First-principles data

1. orthorhombic TaBe (Cmcm), (041) surface plane: DFT (r2SCAN) work function φ 4.6 eV
2. Cs3VSe4 (I-43m): DFT (r2SCAN) electron density-of-states effective mass 2.20 m_0, hole density-of-states effective mass 4.07 m_0, minimum energy separation to the next conduction band for states near the CBM 0.00 eV, electron effective mass in the lightest direction 1.47 m_0, effective electron mass mn* in the direction of largest mass 1.47 m_0, energy separation between the CBM and the opposite-spin conduction band edge 0.00 eV
3. Mg4TeO7 (F-43m): hybrid DFT (HSE06) Nv*K* (electrons, HSE06) 1, HSE06 electron effective mass along the lightest direction 0.34 m_0, effective mass m* of electrons along the axis of largest mass from the HSE06 hybrid functional 0.34 m_0, assured electron Fermi-surface complexity factor Nv*K* at the HSE06 level 1, assured m*_DOS,e (HSE06) 0.33 m_0, smallest HSE06 direct gap between the first and second conduction bands near the band edge (up to 5 eV) 4.93 eV
4. Mg2Zn7 (R-3m): DFT (r2SCAN) density 5.87 g cm⁻³, formation energy ΔEcp relative to the most competing phases 32 meV/atom, cohesive energy per atom 1.61 eV atom⁻¹, DOS at the Fermi level 0.25 per eV per atom
5. orthorhombic BaSr(O2)2 (Cmmm): r2SCAN+rVV10 equilibrium crystal shape (ECS) elongation 1.05, flatness of the equilibrium crystal habit 1.36, surface area fraction of the dominant form on the equilibrium crystal shape 41 %, weighted surface energy of the Wulff shape 0.56 J/m², ΔEf (5 nm particle) -2.051 eV atom⁻¹, sphericity (Wulff construction) 0.796
6. tetragonal Sr5La6Nb4O24 (I41/a), (110) surface plane: DFT (r2SCAN) surface energy 1.1 J/m²
7. orthorhombic Ba2Nb2O7 (Cmc21), (010) surface plane: DFT (r2SCAN) surface energy 0.3 J/m²
8. D03 Ta3W (Fm-3m): revTPSS cell volume per atom 17 A^3/atom
9. tetragonal MgTaPt6 (P4/mmm): DFT (r2SCAN) net magnetization 0.0 Bohr magnetons per atom
10. DyAgSe2 (I41md), (001) surface: DFT (r2SCAN) (remark: perhaps lowered by a distortion) surface energy 0.4 J/m²
11. cubic In7GaAl24P32 (P-43m): r2SCANh computed bandgap energy 2.5 eV
12. orthorhombic Zr3Fe2Si3 (Cmcm), (010) surface plane, slab: large: DFT (r2SCAN) meta-GGA (r2SCAN) adsorption energy for *H -0.52 eV
13. monoclinic Hg3O2Cl2 (P21/c): DFT (r2SCAN) cell volume per atom 20 A^3/atom [experimental value: volume 19.60 Å³/atom (diffraction)]
14. orthorhombic LaHf15N8 (Imm2): DFT (r2SCAN) net magnetization 0.0 Bohr magnetons per atom
15. Fe17O18 (P-1), interstitial O: r2SCAN+U interstitial oxygen binding energy -0.27 eV, change in cell volume induced by one extra oxygen atom 20.9 Å3, Δμ_tot of the cell upon incorporation of a single O atom 2 μ_B, unsigned volume change induced by one extra oxygen atom 20.87 Å3
16. hexagonal BaCa2In6O12 (P-6): the study of doping limits (r2SCAN, against HSE06's band edges) CBM energy minus n-type Fermi-level pinning energy 1.34 eV, E_pin(p-type) − E_VBM 1.27 eV